Calculated properties

ScHfTi2Sb2 (space group I4mm) by rev-vdW-DF2 -> average volume per atom 20 Å^3/atom
L21 MnCo2Ge by OFR2 -> average volume per atom 11 Å^3/atom
tetragonal La4Al2O (space group I4/mmm) by PBEsol -> average volume per atom 27 Å^3/atom
WVC (space group P-3m1) by r2SCAN+SOC -> average volume per atom 12 Å^3/atom
cubic SnGe (space group F-43m), (110) biaxial strain, ε = -2.25% by PET-MAD-S 1.6 (machine-learned potential) -> average volume per atom 28 Å^3/atom
rhombohedral SrSnSe2 (space group R-3m) by LDA -> average volume per atom 28 Å^3/atom
KBr (space group Cmcm) by PBEsol -> average volume per atom 44 Å^3/atom [observed: KBr (Fm-3m): volume = 35.94 Å³/atom (diffraction)]
rhombohedral La2PtAl3 (space group R-3m), at p = 0.5 GPa by r2SCAN-L -> average volume per atom 21 Å^3/atom
monoclinic Li3Tl2Br5 (space group C2/m), (001) biaxial strain, ε = +1% by r2SCAN -> average volume per atom 28 Å^3/atom
orthorhombic Sn2SeTe (space group Pmmn) by HSE06 -> average volume per atom 30 Å^3/atom
orthorhombic SnGeSi4 (space group Imm2), at p = 1 GPa by r2SCAN -> average volume per atom 22 Å^3/atom
monoclinic CaMgHfZrN4 (space group P2/m) by LDA -> average volume per atom 12 Å^3/atom
cubic ZrMnCoSi (space group F-43m) by r2SCAN -> average volume per atom 13 Å^3/atom
wurtzite cadmium sulfide (space group P63mc), uniaxially strained by -1% along [11-20] by PBEsol -> average volume per atom 25 Å^3/atom [observed: unstrained CdS (P63mc): volume = 25.12 Å³/atom (diffraction)]
cubic TiTa2Ru (space group F-43m), at p = 9 GPa by AM05 -> average volume per atom 15 Å^3/atom
cubic ScZrRhCu (space group F-43m) by TM -> average volume per atom 17 Å^3/atom
tetragonal Ca4PbTe5 (space group I4/mmm) by r2SCAN -> average volume per atom 33 Å^3/atom
CdSnZn2Te4 (space group C2/m), +3% biaxial strain in the (010) plane by HSE06 -> average volume per atom 27 Å^3/atom
LaPt2Zn2 (space group P4/mmm) by r2SCAN -> average volume per atom 20 Å^3/atom
dolomite CaMgC2O6 (space group R-3) by r2SCAN -> average volume per atom 11 Å^3/atom [observed: volume = 10.67 Å³/atom (297 K, diffraction)]
InZrTe (space group P4/nmm) by mBEEF -> average volume per atom 30 Å^3/atom
orthorhombic Nb4CN3 (space group Amm2) by LDA -> average volume per atom 11 Å^3/atom
Al4AsSb3 (space group Pmm2) by r2SCAN -> average volume per atom 28 Å^3/atom
monoclinic HfTiTe4 (space group P2/m), at p = 1.5 GPa by HSE06+D3(BJ) -> average volume per atom 25 Å^3/atom